Task: estimate the r²SCAN result for rhombohedral Bi2Te2S [R-3m, No. 166] ((0001) biaxial strain, ε = -0.8%).
Answer: theoretical minimum direct band gap 0.407 eV
Experiment gives unstrained Bi2Te2S (R-3m) a band gap of 0.22 eV (polycrystal, from the Seebeck coefficient against temperature).

Task: estimate the PBE0 result for CdMnSe2 [Pm] (+2% biaxial strain in the (100) plane).
Answer: maximum site-projected spin moment 4.493 μ_B

Q: What does GGA-PBEsol give for rhombohedral NiPd [R-3m, No. 166] ((0001) biaxial strain, ε = -0.75%)?
A: The cell volume per atom is 13 A^3/atom.

Task: estimate the MACE-MPA-0 (machine-learned potential) result for tetragonal GaAgSr2O4 [P4/mmm, No. 123].
Answer: GH 33.22 GPa, VRH-averaged elastic modulus E 88.54 GPa, elastic tensor component C11 161.9 GPa, elastic tensor component C12 54.41 GPa, elastic tensor component C13 51.21 GPa and elastic tensor component C33 156.7 GPa

Task: estimate the GGA-PBE result for a 2D sheet of WSeTe (both in-plane lattice constants changed by +1.6%).
Answer: elastic strain energy 6.240 meV atom⁻¹ and average in-plane stress (tensile positive) 1.819 N/m

Q: What does SevenNet-l3i5+D3(BJ) (machine-learned potential) give for demicheleite-(I) (BiSI)?
A: The cell volume per atom is 30 A^3/atom.
Measurements on it find a volume of 29.62 Å³/atom (diffraction).

Q: What does GGA-PBEsol give for rock-salt HfN?
A: The cell volume per atom is 11 A^3/atom.
As measured, HfN (Fm-3m) has a volume of 11.53 Å³/atom (diffraction).

Q: What does PET-OMAD-S+D3(BJ) (machine-learned potential) give for CaZn2P2 [P-3m1] (+0.75% biaxial strain in the (11-20) plane)?
A: The cell volume per atom is 18 A^3/atom.
Experiment gives unstrained CaZn2P2 (P-3m1) a volume of 19.31 Å³/atom (diffraction).

Task: estimate the GGA-PBE result for tetragonal SnNbSr2O6 [P4/mmm, No. 123] (remark: doubtful: it includes the strain energy of another functional's geometry).
Answer: formation energy per atom -2.4 eV/atom

Q: What does vdW-DF give for monoclinic NbHf [P2_1/m, No. 11]?
A: The transverse elastic wave velocity in the polycrystal is 1.756 km s⁻¹ and the Debye temperature (elastic) is 214.7 K.

Task: estimate the vdW-DF-C09 result for rhombohedral MoCl [R-3m, No. 166].
Answer: density of states N(E) averaged over approximately EF ± 0.2 eV 1.034 states/eV per atom and average vF 2.335 10⁵ m/s

Q: What does SevenNet-l3i5 (machine-learned potential) give for rhombohedral ordered LiTa0.5Nb0.5O3 [R3, No. 146] ((0001) biaxial strain, ε = +1%)?
A: The elastic strain energy is 1.389 meV atom⁻¹ and the mean in-plane normal stress in the tension-positive convention is 1.986 GPa.

Task: estimate the GGA-PBE result for orthorhombic Zr2ScKO6 [Pmm2, No. 25].
Answer: cell volume per atom 15 A^3/atom

Q: What does MACE-MPA-0 (machine-learned potential) give for HfTa2NbN4 [P3m1] (P3m1 order with 10% unlike pairs)?
A: The incompressibility is 329 GPa.

Q: What does MACE-MPA-0 (machine-learned potential) give for orthorhombic VZr2HfO8 [C222, No. 21]?
A: The lowest q = 0 optical phonon frequency ν_opt (minus sign if imaginary) is -62.92 1/cm.

Q: What does r²SCAN give for PbSrTi2O6 [Pmm2] (on the lattice of PbSrHf2O6)?
A: The hole eff. mass (directional harmonic avg.) is 1.205 m₀.